Simulation summary

[DFT-PBEsol] Cd1 S4 Zn3 (#156): lowest optical phonon frequency at Γ (imaginary shown as negative) = 42.99 cm⁻¹
[DFT-r2SCAN] In4S5Se (C2), +1% uniaxial strain along [100]: lowest optical phonon frequency at Γ (imaginary shown as negative) = 60.41 cm⁻¹
[GFN1-xTB (tight binding)] WC-type VN: lowest optical phonon frequency at Γ (imaginary shown as negative) = 384.8 cm⁻¹
[DFT (LDA)] CoSb6S2 (P-62m): lowest optical phonon frequency at Γ (imaginary shown as negative) = -167.6 cm⁻¹
[MACE-MPA-0 (machine-learned potential)] ScPb2BiO6 (Amm2): lowest optical phonon frequency at Γ (imaginary shown as negative) = -45.94 cm⁻¹
[DFT (LDA)] Al1 B1 N2 (#115), under biaxial strain of -2.4% in the (001) plane: lowest optical phonon frequency at Γ (imaginary shown as negative) = 424.5 cm⁻¹, direction-averaged optical dielectric constant = 4.790, directionally averaged long-wavelength refractive index = 2.188, linear birefringence (e-ray index minus o-ray index) = 0.041
[SevenNet-l3i5 (machine-learned potential)] La1 O4 Sc1 Zn1 (#107): lowest optical phonon frequency at Γ (imaginary shown as negative) = -196.6 cm⁻¹
[rev-vdW-DF2] delta′-LiAl3 (Pm-3m), +6.75% shear strain between [001] and [110]: lowest optical phonon frequency at Γ (imaginary shown as negative) = 184.4 cm⁻¹
[PET-OMat-S (machine-learned potential)] Gd1 Na1 O2 (#141), under biaxial strain of +1% in the (001) plane: lowest optical phonon frequency at Γ (imaginary shown as negative) = 87.73 cm⁻¹
[MACE-MPA-0 (machine-learned potential)] Ge1 Mg1 O3 Zn1 (#156): lowest optical phonon frequency at Γ (imaginary shown as negative) = 43.33 cm⁻¹
[GFN1-xTB (tight binding)] 3R-MoS2, under biaxial strain of -0.75% in the (0001) plane (remark: doubtful: it relaxed to a cell whose proportions differ from the given one's by over 8%): lowest optical phonon frequency at Γ (imaginary shown as negative) = 242.7 cm⁻¹
[SevenNet-0 (machine-learned potential)] perovskite CsCdF3, under biaxial strain of +2% in the (001) plane: lowest optical phonon frequency at Γ (imaginary shown as negative) = 65.49 cm⁻¹
[BKS (force field)] O2 Si1 (#33), uniaxial strain ∥ [001]: +1.6% (remark: doubtful: this method may have relaxed the cell to another structure than the given one): lowest optical phonon frequency at Γ (imaginary shown as negative) = -35.52 cm⁻¹
[DFT-PBEsol] Ca2 O6 Sn1 Ti1 (#87): lowest optical phonon frequency at Γ (imaginary shown as negative) = -145.8 cm⁻¹, direction-averaged optical dielectric constant = 4.983, directionally averaged long-wavelength refractive index = 2.232, linear birefringence (e-ray index minus o-ray index) = 0.029
[DFT-PBEsol] Al3 As2 In1 P2 (#25), under biaxial strain of -1.5% in the (010) plane: lowest optical phonon frequency at Γ (imaginary shown as negative) = 57.60 cm⁻¹
[PET-OMAD-S (machine-learned potential)] Mo1 S4 W1, nanosheet, in-plane ε_xx = ε_yy = +2%: lowest optical phonon frequency at Γ (imaginary shown as negative) = 140.1 cm⁻¹
[SevenNet-0 (machine-learned potential)] Ga2 Ir2 Sb2 Y3 (#12): lowest optical phonon frequency at Γ (imaginary shown as negative) = 21.39 cm⁻¹
[DFT-PBE] Co2 Fe1 Sn3 (#65) (remark: doubtful): lowest optical phonon frequency at Γ (imaginary shown as negative) = 68.64 cm⁻¹
[DFT-PBEsol] LiAg2Ga (Fm-3m), on the lattice of LiAg2Al: lowest optical phonon frequency at Γ (imaginary shown as negative) = 103.7 cm⁻¹
[DFT-PBEsol] MgAl2O4 spinel (Fd-3m), -0.5% biaxial strain in the (001) plane: lowest optical phonon frequency at Γ (imaginary shown as negative) = 253.1 cm⁻¹, direction-averaged optical dielectric constant = 3.080, directionally averaged long-wavelength refractive index = 1.755, linear birefringence (e-ray index minus o-ray index) = 0.000 [observed: unstrained MgAl2O4 (Fd-3m): electronic permittivity = 2.77 (300 K, infrared reflectance), refractive index = 1.72 (mean index)]
[PET-OMat-S (machine-learned potential)] Al2 Ir1 Rh1 (#123): lowest optical phonon frequency at Γ (imaginary shown as negative) = 131.8 cm⁻¹
[GFN1-xTB (tight binding)] wurtzite BN, under biaxial strain of +2% in the (10-10) plane: lowest optical phonon frequency at Γ (imaginary shown as negative) = 452.1 cm⁻¹
[DFT-PBEsol] GaAlNP (P3m1), +2% biaxial strain in the (0001) plane: lowest optical phonon frequency at Γ (imaginary shown as negative) = 114.2 cm⁻¹
[DFT-PBE] Ge1 O4 Si1 (#65), under biaxial strain of -0.5% in the (100) plane: lowest optical phonon frequency at Γ (imaginary shown as negative) = 182.5 cm⁻¹, direction-averaged optical dielectric constant = 3.906